First-principles data

[r2SCAN meta-GGA] Th₂Rh₁₂As₇ (P-3): magnetic moment per atom = 0.00 Bohr magnetons per atom
[r²SCAN, against HSE06's band edges] NiOs₁₅As₃₂ (C2/m), point defect Hᵢ: ΔE_form(H_i, q = +1) at the VBM = 0.77 eV
[r²SCAN+rVV10] Y3AsSe3 (Pm-3m), (100) surface (remark: may be polar): surface energy = 0.74 J/m²
[r2SCAN meta-GGA] WCrCo₂B₂ (Pmn2₁), (120) surface: work function φ = 4.94 eV
[r²SCAN+rVV10] InGa₂S₃ (C2/c): ρ = 4.19 g/cc, formation energy ΔEcp relative to the most competing phases = 14 meV per atom, cohesive energy = 3.73 eV atom⁻¹
[DFT (PBEsol)] La₃Lu₃MoSb₂ (P-62m): ρ = 8.40 g/cc, formation energy ΔEcp relative to the most competing phases = 30 meV per atom, density of states at the Fermi level = 0.83 per eV per atom
[r2SCAN meta-GGA] CsAsF₆ (caesium hexafluoroarsenate) (R-3m): rigidity modulus = 6 GPa, modulus of elasticity in tension = 15 GPa
[r2SCAN meta-GGA] K2NiF4-type distrontium stannate (I4/mmm): computed VBM–CBM gap = 3.58 eV [observed: Sr2SnO4 (Cmce): optical gap = 4.6 eV (roughly, at an unstated temperature, by optical absorption)]
[r²SCAN+rVV10] Mg3HgSn2Se8 (C2/m): magnetic moment per atom = 0.00 Bohr magnetons per atom
[r²SCAN+rVV10] Co₂GaSb (P2₁): ρ = 9.30 g/cc, formation energy ΔEcp relative to the most competing phases = 230 meV per atom, cohesive energy = 3.88 eV atom⁻¹, density of states at the Fermi level = 0.13 per eV per atom
[r2SCAN meta-GGA] Ti5CN3 (R3m): area-weighted mean surface energy from the Wulff construction = 1.76 J/m², surface area fraction of the dominant form on the equilibrium crystal shape = 97 %, flatness of the Wulff polyhedron = 1, elongation of the equilibrium morphology = 1, sphericity of the equilibrium crystal shape = 0.82, formation energy of a 5-nanometer particle = -1.416 eV atom⁻¹
[r2SCAN meta-GGA] Sr₂AlCrO₅ (Ima2): rigidity modulus = 75 GPa, modulus of elasticity in tension = 189 GPa
[r2SCAN meta-GGA] Sc₄ZrN₄ (R-3m): rigidity modulus = 94 GPa, modulus of elasticity in tension = 236 GPa
[r²SCAN+U] MgMnSiO₄ (magnesium manganese orthosilicate) (Pnma): rigidity modulus = 63 GPa, modulus of elasticity in tension = 162 GPa
[r²SCAN+rVV10] InMo2O4 (P-1): formation energy from the elements = -1.76 eV atom⁻¹
[r²SCAN+rVV10] OsC₂O₂I₂ (P2₁/c): magnetic moment per atom = 0.00 Bohr magnetons per atom
[r²SCAN+rVV10] Ca4Be3(SeO4)F12 (P1): ρ = 3.34 g/cc, formation energy ΔEcp relative to the most competing phases = 18 meV per atom, cohesive energy = 5.29 eV atom⁻¹
[r2SCAN meta-GGA] Rb₉ScRh₈Sn₁₂O₄₂ (P-1): rigidity modulus = 30 GPa, modulus of elasticity in tension = 78 GPa
[r2SCAN meta-GGA] ScZrCoAl₃ (P-3m1), (10-11) surface: surface energy = 1.84 J/m²
[r2SCAN meta-GGA] RbPa₂P₃ (P-3m1): formation energy from the elements = -1.15 eV atom⁻¹
[HSE06 hybrid DFT] RbLiO2 (C2/m): computed VBM–CBM gap = 4.46 eV
[r2SCAN meta-GGA] AcNbO₄ (I4₁/a), (101) surface: surface energy = 0.99 J/m²
[r²SCAN+rVV10, averaged at 300 K] Li₂SnF₆ (lithium hexafluorostannate) (P-31m): avg. mh* = 11.07 m_0
[r²SCAN+rVV10] Ba₅In₄Sn₄Br₂ (R-3m): rigidity modulus = 20 GPa, modulus of elasticity in tension = 50 GPa
[r²SCAN+rVV10] Li₂Tl₃AgIn₆Se₁₂ (Cm): bulk modulus K = 49 GPa
[r2SCAN meta-GGA] TaFeIr₂Al₂ (P-3m1), (11-20) surface: work function φ = 4.72 eV
[r2SCAN meta-GGA] Tc₃C₂ (P-6m2), dilute B solute: ΔH_sol(B on C site) = -0.96 eV, solution energy of B on the C site at saturation = -0.10 eV, misfit volume of substitutional boron on the carbon sublattice = 1.0 Å^3
[r2SCAN meta-GGA] calcium monoaluminate-II, (010) surface: surface energy = 1.54 J/m²
[r2SCAN meta-GGA] Th2Tc3CoSi4 (Ibam): computed VBM–CBM gap = 0.00 eV
[r2SCAN meta-GGA] BaAgO2 (Pnma): formation energy from the elements = -1.56 eV atom⁻¹
[r2SCAN meta-GGA] Y₃PON₄ (I4/mcm): formation energy from the elements = -2.04 eV atom⁻¹
[r2SCAN meta-GGA] TlPaHf₂₃Si₇O₆₄ (P1): average volume per atom = 10.8 Å³ per atom